SnGe2O6 (C222) by PBEsol => formation energy per atom -1.5 eV/atom
InPd (Pm-3m) by PET-OMAD-S (machine-learned potential) => formation energy per atom -0.5 eV/atom; vs observed: formation enthalpy -122.8 kJ/mol (powder, 320 K, liquid-tin solution calorimetry)
SnPbBi$_{2}$O$_{6}$ (Pmm2) by PBEsol => formation energy per atom -1.2 eV/atom
ordered Sc$_{0.8}$In$_{0.2}$N (C2/m) by SevenNet-l3i5 (machine-learned potential) => formation energy per atom -1.5 eV/atom